Calculated properties

Calculations on the (11-20) facet of Cd2SSe (R-3m) (6.0 Å slab) with PBE yield a surface energy of 0.61 J/m^2.

With PET-OMat-S (machine-learned potential), we obtain for the (100) facet of TiVO4 (Cmmm) (6.4 Å slab) a surface energy of 0.24 J/m^2.

Calculations on TaWS4 (Cm) with r2SCAN+D3(BJ)-ATM yield a volume per atom of 18.8 Å^3/atom.

With PBE, we obtain for substitutional niobium on the tantalum site in CrTaO4 (Cmmm) (substitution level 1/4) (remark: doubtful) a substitution energy of 0.53 eV.

With rev-vdW-DF2, we obtain for In4Te2SeS (Cm) a volume per atom of 32.2 Å^3/atom.

Calculations on GaAl2As3 (Imm2) with PBEsol yield a lattice parameter along the a axis of 4.026 Å, a unit-cell edge length b of 12.06 Å and a c-axis length of 5.680 Å.

With PW91, we obtain for the (001) surface of tetragonal WSi2 (I4/mmm) (11.8 Å film) a mean density of states in a window of roughly ±0.2 eV centred on EF of 0.507 states/eV per atom.

Calculations on the (001) surface of Ru2Sb2TeS (P21) (12.0 Å film) with LAK (remark: doubtful) yield a WF of 4.08 eV.

Calculations on substitutional antimony on the selenium site (site 2 of 6) in MgCd4ZnSe6 (Pm) (substitution level 1/12) with PBEsol+D3(BJ) (remark: doubtful: the moment doesn't fit the electron count, so bands are partly filled on this k-mesh) yield a net spin magnetisation per cell of 0.553 μB and a maximum atom-resolved spin moment of 0.246 μB.

With MEAM (force field), we obtain for the (111) surface of CoAl3 (Pm-3m) (10.9 Å film) a surface energy of 1.15 J/m^2.

With PBE, we obtain for the (11-20) facet of AuAg6 (R-3) (7.6 Å slab) (remark: doubtful: it includes the strain energy of another functional's geometry) a surface energy of 0.84 J/m^2.

With PBE, we obtain for HfTiSi2 (Pmc2_1) a volume per atom of 16.1 Å^3/atom.

Calculations on substitutional zinc on the strontium site in rock-salt SrTe (Fm-3m) (substitution level 1/16) with LDA (remark: doubtful: it includes the strain energy of another functional's geometry) yield a substitution energy of 4.61 eV.

Experimentally, AlN (P63mc) has an ionisation energy of 9.5 eV (air-exposed epitaxial film, unchanged after sputter and anneal, synchrotron ARUPS). With r2SCAN, we obtain for the (001) facet of B1 AlN (4.0 Å slab) an IP of 5.09 eV.

In experiments on undoped Ba2ZrTiO6 (alloy, Pm-3m), the band gap is 3.3 eV (diffuse reflectance). With HSEsol, we obtain for substitutional strontium on the barium site in Ba2ZrTiO6 (P4mm) (substitution level 1/6) a calculated largest eigenvalue gap in the neighborhood of the Fermi level of 4.015 eV and a calculated energy separation between the highest filled and lowest empty states of 4.015 eV.

Experiment gives InTe (P63/mmc) a band gap of 1.8 eV (film, 2 layers, scanning tunnelling spectroscopy). Calculations on a 2D slab of InTe (P-6m2) (layer count 2) with LDA yield a calculated minimum direct energy gap of 0.945 eV.

Calculations on the (11-20) facet of NiCuAl3 (P3m1) (4.1 Å slab) with PBE yield a WF of 4.62 eV.

With r2SCAN+rVV10, we obtain for a 2D slab of SnBiSbTe4 (R3m) (1L nanosheet) a calculated band gap Eg of 0.88 eV.

Calculations on PdNi (R-3m) with PBEsol (remark: doubtful: the k-mesh, or the interpolation on it, may be too coarse) yield a maximum atom-resolved spin moment of 0.807 μB.

Experimentally, WS2 (R3m) has an optical gap of 2.0 eV (nanostructure, 1 layer, 295 K, photoluminescence). With PBE0, we obtain for a 2D slab of rhombohedral WS2 (layer count 2) a calculated band gap Eg of 2.60 eV.

Calculations on TiTaSi4 (F222) with PBEsol yield a lattice parameter along the a axis of 4.777 Å, a unit-cell edge length b of 8.244 Å, a c-axis length of 8.571 Å, a ρ_calc of 6.714 g/cm3, a mean nearest-neighbour (NN) spacing of 2.532 Å and a mean Ta–neighbor distance (10 nearest neighbors) of 2.682 Å.

With PBEsol, we obtain for substitutional tin on the silicon site (site 2 of 3) in Ge3Si3N8 (Pm) (substitution level 1/6) a lattice parameter along the a axis of 7.919 Å, a unit-cell edge length b of 3.039 Å, a c-axis length of 7.965 Å, an average distance from the dopant site to its 4 nearest neighbors of 1.982 Å and a change in average atomic volume of 3.890 %.

Calculations on substitutional carbon on the phosphorus site in TiAgZn3P4 (P-43m) (substitution level 1/16) with PET-OMat-S (machine-learned potential) yield a substitution energy of 2.89 eV.

Calculations on the (11-20) facet of WC-type NbN (P-6m2) (8.9 Å slab) with revPBE yield a mean density of states in a window of roughly ±0.2 eV centred on EF of 0.563 states/eV per atom.